DFT results

| compound | symmetry | theory | result | experimental value |
|---|---|---|---|---|
| GaBiO3 | P6_3/mmc | SevenNet-0 (machine-learned potential) | volume 14 Å³ per atom | - |
| hexagonal Li3Sb | P63/mmc | PBE0@PBE | calculated smallest direct gap 3.119 eV | Li3Sb (Fm-3m): smallest direct gap = 3.1 eV (film, optical) |
| PtCoFe | I4mm | LDA | net moment 1.5 μB per atom | - |
| GaLiCs2I6 | P4/mmm | PET-MAD-S 1.6 (machine-learned potential) | shear modulus (Hill average) 8.50 GPa; Young's modulus (Hill average) 21.29 GPa; elastic constant C11 31.38 GPa; elastic constant C12 7.88 GPa; elastic constant C13 7.33 GPa; elastic constant C33 22.68 GPa | - |